{"formula": "fcc hafnium", "observed": "Hf (P63/mmc): volume = 22.38 Å³/atom (diffraction)", "xc": "PET-OMAD-S (machine-learned potential)", "volume per atom [Å^3/atom]": 21.6}
{"formula": "AlSi2NbO8", "sg": "I-4m2", "xc": "DFT (r2SCAN)", "volume per atom [Å^3/atom]": 9.7}
{"formula": "TiMoSe2Te2", "sg": "P-6m2", "xc": "PBE+rVV10L", "volume per atom [Å^3/atom]": 23.6}
{"formula": "TaWMoP3", "sg": "Amm2", "case": "uniaxial strain ∥ [100]: +1.2%", "xc": "DFT-PBEsol", "volume per atom [Å^3/atom]": 14.7}